First-principles data

At the r²SCAN+U level, Bi2Mn2O7 in Fd-3m shows a largest atomic moment of 2.69 μB, a magnetisation of 0.00 T and a lead of parallel spins over the best other order of -6 meV per magnetic atom. At the DFT-PBE level, AsMnTi in P6̄2m, hexagonal shows a density of 7.02 g/cm³, an energy above competing phases of 13 meV/atom, a cohesive energy of 4.72 eV/atom and a states at Fermi level of 0.67 per eV per atom. At the HSEsol level, Li2InGaTe4 in I-42m shows a magnetic moment of 0.00 μB/atom. According to r²SCAN+rVV10, IN₃Na₂ in P2₁/c, monoclinic has a calculated least direct gap of 4.34 eV. According to r²SCAN0, BeCO3 in R3 has a magnetic moment of 0.00 μB/atom. At the DFT-r2SCAN level, AgCa₂O₈P₂ in P1̄, triclinic shows a density of 3.60 g/cm³, an energy above competing phases of 17 meV/atom and a cohesive energy of 5.36 eV/atom. At the DFT-HSE06 level, AsSi in P6₃/mmc, hexagonal shows a calculated band gap of 1.28 eV. As measured, AsSi (C2/m) has a band gap of 1.45 eV (powder, diffuse reflectance). At the DFT-r2SCAN level, Ca₆N₂PbPt in Fm3̄m, cubic shows a density of 4.96 g/cm³, an energy above competing phases of 0 meV/atom and a cohesive energy of 3.99 eV/atom. According to DFT-r2SCAN, B₂Ru₃ in P6₃/mmc, hexagonal has a magnetic moment of 0.05 μB/atom. According to r²SCANh, BLa₃N₄ in Cmc2₁, orthorhombic has a calculated least direct gap of 1.71 eV, a density of 6.51 g/cm³ and an energy above competing phases of 9 meV/atom. At the DFT-r2SCAN level, OsBeSi in Pnma shows a density of 10.58 g/cm³ and a cohesive energy of 5.93 eV/atom. At the DFT-r2SCAN level, MgCuGe in Pnma shows a density of 5.55 g/cm³, a cohesive energy of 3.33 eV/atom and a states at Fermi level of 0.307 per eV per atom.